* PbReO4Cl in Pmn21: GW (G0W0 from r²SCAN) calculated band gap 5.69 eV
* BiEuRa2O6 in #148: hybrid DFT (HSE06) calculated band gap 3.23 eV
* Ce2LaO4Br in #10: hybrid DFT (HSE06) calculated band gap 1.90 eV
* Ir2Sm5O12 in #12: hybrid DFT (HSE06) (remark: 4f levels left out) calculated band gap 0.93 eV
* Cs3PaPu2S6 in C2/m: hybrid DFT (HSE06) calculated band gap 0.29 eV
* Rb3K2UO6 in C2/m: hybrid DFT (HSE06) calculated band gap 1.02 eV
* Rb3Sb2Br9 in #164: revTPSS calculated band gap 2.01 eV; vs lab value: optical gap 2.48 eV (at an unstated temperature)
* KCo2MnCl8 in R-3: hybrid DFT (HSE06) calculated band gap 0.31 eV
* V2USe6 in #12: hybrid DFT (HSE06) calculated band gap 0.88 eV
* delafossite AgCrO2 in R-3m: hybrid DFT (HSE06) calculated band gap 3.13 eV; vs lab value: band gap 1.68 eV
* HfCu2Te3 in #12: GW (G0W0 from HSE06) calculated band gap 0.73 eV
* GaAgTeSe in #9: GW (G0W0 from r²SCAN) calculated band gap 1.49 eV
* Cu2ZnGeSe2S2 in Pmn21: GW (G0W0 from r²SCAN) calculated band gap 1.46 eV; vs lab value: Cu2ZnGeSe2S2 (alloy, I-4): band gap 1.69 eV (film, external quantum efficiency edge)
* Y2Cu2O2SeS in P4mm: GW (G0W0 from r²SCAN) calculated band gap 2.67 eV
* FeS in Cmme: hybrid DFT (HSE06) calculated band gap 2.02 eV; vs lab value: FeS (P-62c): band gap 0.1 eV (p-type)
* enargite-type Cu3PS4, r²SCAN-relaxed geometry: G0W0 from PBE calculated band gap 2.15 eV
* Cu2O in #63: GW (G0W0 from r²SCAN) calculated band gap 1.67 eV; vs lab value: Cu2O (phase not stated): band gap 2.1 eV (298 K, from conductivity slope or optical absorption edge, not stated which)
* wurtzite AgI, after r2SCAN+rVV10 structural relaxation: evGW0 calculated band gap 3.37 eV; vs lab value: band gap 2.8 eV (wurtzite, 300 K)
* In3CuSb2Te2 in #115: GW (G0W0 from HSE06) calculated band gap 0.63 eV
* Ce3NaK4S8 in #166: hybrid DFT (HSE06) calculated band gap 1.16 eV
* MnNi3S4 in #215: hybrid DFT (HSE06) calculated band gap 0.91 eV
* PbCoP2O8 in #12: hybrid DFT (HSE06) calculated band gap 1.90 eV
* Ni3Ba2O8 in #12: GW (G0W0 from r²SCAN) calculated band gap 1.55 eV
* (AsxSb1−x)2Te3 (x = 0.6335) in #166, configurationally random alloy: hybrid DFT (HSE06) calculated band gap 0.57 eV